{"formula": "TaSi", "sg": "Pnma", "case": "-1% uniaxial strain along [001]", "xc": "SevenNet-0 (machine-learned potential)", "volume [Å³/atom]": 15}
{"formula": "VTe2", "sg": "P-3m1", "xc": "HSE06+D3(BJ)", "volume [Å³/atom]": 24, "expt.": "VTe2 (C2/m): volume 24.47 Å³/atom (diffraction)"}
{"formula": "Pt3Ir", "sg": "P4/mmm", "xc": "DFT (LDA)", "volume [Å³/atom]": 14}
{"formula": "SnAuSb", "sg": "F-43m", "xc": "hybrid DFT (HSE06)", "volume [Å³/atom]": 26}
{"formula": "Cu2NaAgSe2", "sg": "P-3m1", "xc": "DFT-PBEsol", "volume [Å³/atom]": 18}
{"formula": "NaLi2Se9", "sg": "Imm2", "xc": "hybrid DFT (HSE06)", "volume [Å³/atom]": 24}
{"formula": "Ge2SeTe", "sg": "R3m", "case": "+1.5% uniaxial strain along [1-100]", "xc": "rVV10", "volume [Å³/atom]": 28}
{"formula": "ordered Cd0.5Zn0.5Se", "sg": "Pmn2_1", "xc": "Stillinger-Weber (force field)", "volume [Å³/atom]": 25}
{"formula": "InGa4As2Sb3", "sg": "R3m", "case": "-1.5% uniaxial strain along [0001]", "xc": "hybrid DFT (HSE06)", "volume [Å³/atom]": 27}
{"formula": "ordered Ca2AuAs0.5P0.5", "sg": "P2/m", "xc": "PET-MAD-S 1.6+D3(BJ) (machine-learned potential)", "volume [Å³/atom]": 27}
{"formula": "Nb3CN2", "sg": "I4/mmm", "xc": "MS0", "volume [Å³/atom]": 11}
{"formula": "ordered In0.5Al0.5P", "sg": "P-4m2", "case": "+3% biaxial strain parallel to (001)", "xc": "WC", "volume [Å³/atom]": 24}